Computed values

LDA run on InAlSb2 in R3m, on the lattice of GaAlSb2 finished: bulk modulus = 77 GPa
PBEsol run on alpha-cristobalite SiO2 in P41212, -0.75% biaxial strain in the (001) plane finished: static dielectric constant = 4 [experiment: unstrained SiO2 (cristobalite, P41212): static permittivity 3.81 (ceramic, microwave frequency)]
SevenNet-l3i5 (machine-learned potential) run on PbY2ZrO6 in I-42m finished: formation energy = -2.7 eV/atom
PBEsol run on Mg2LiPd3In2 in P-4m2 finished: volume = 17 Å³/atom
rev-vdW-DF2 run on Ti2PtSe2Te4 in No. 156 finished: volume = 25 Å³/atom
PBE+D3(BJ) run on ReWMo2S8 in No. 187 finished: volume = 17 Å³/atom
PBE run on h-ScN in No. 194, started as wurtzite finished: bulk modulus = 161 GPa [experiment: ScN (Fm-3m): bulk modulus 221 GPa (powder, synchrotron XRD in a diamond anvil cell to 53.9 GPa)]
optB88-vdW run on cubic SrHfO3, -1.6% uniaxial strain along [110] finished: volume = 14 Å³/atom
HSE06@PBE run on Y8O8STe3 in No. 123 finished: calculated smallest direct gap = 2.531 eV
revPBE run on rock-salt SrSe in Fm-3m, +2.4% uniaxial strain along [001], other dimensions held finished: hole mass (harmonic mean over directions) = 0.439 m_e
PBEsol run on CeAg2P2 in P4/nmm (remark: doubtful) finished: density of states within about 0.2 eV of the Fermi level = 1.402 states/eV per atom, spin polarisation near the Fermi level = 80.45 %
r²SCAN+rVV10 run on Mo3WSe8 in No. 25, +0.75% biaxial strain in the (010) plane finished: hole mass (harmonic mean over directions) = 0.804 m_e
LDA run on In3AlP2As2 in No. 25, +3% biaxial strain in the (001) plane finished: calculated smallest direct gap = 0.194 eV
PBEsol run on TiSiTe, atomically thin sheet, on the lattice of ZrSiTe (remark: without LO-TO splitting) finished: highest zone-center phonon = 341 cm-1
PBEsol run on Mg4Se3Te in No. 8, +3% biaxial strain in the (001) plane finished: longest distance from Mg to its first shell of neighbours = 2.779 Å, strain normal to the (001) plane = -3.559 %
PET-OMAD-S (machine-learned potential) run on InAuS3 in No. 9, -0.75% biaxial strain in the (001) plane finished: energy relative to the unstrained cell = 0.401 meV/atom, mean in-plane stress, positive in tension = -0.357 GPa
LDA run on W2TaReS8 in No. 187 finished: density of states within about 0.4 eV of the Fermi level = 0.381 states/eV per atom, largest spin moment on one atom = 0.000 μB
AM05 run on CuS in Fm-3m finished: density of states within about 0.2 eV of the Fermi level = 0.499 states/eV per atom, mean Fermi velocity = 7.887 10⁵ m/s
PBE run on Cd3ZnS4 in No. 6, +1% biaxial strain in the (001) plane, other dimensions held finished: hole mass (harmonic mean over directions) = 0.337 m_e
LDA run on Pd3Te in No. 225 finished: lattice constant a = 6.335 Å, density = 11.68 g/cm³, mean distance to the nearest neighbour = 2.743 Å
LDA run on WMoS6 in P21 finished: hole mass (harmonic mean over directions) = 0.969 m_e
PBEsol run on MnNiZn2 in No. 123 finished: magnetic moment = 0.7 μB/atom
LDA run on Ge2SiN4 in No. 11, +1.6% biaxial strain in the (001) plane finished: longest distance from Ge to its first shell of neighbours = 1.855 Å, strain normal to the (001) plane = -1.256 %
LDA run on B1 MgO finished: volume = 9 Å³/atom [experiment: volume 9.34 Å³/atom (diffraction)]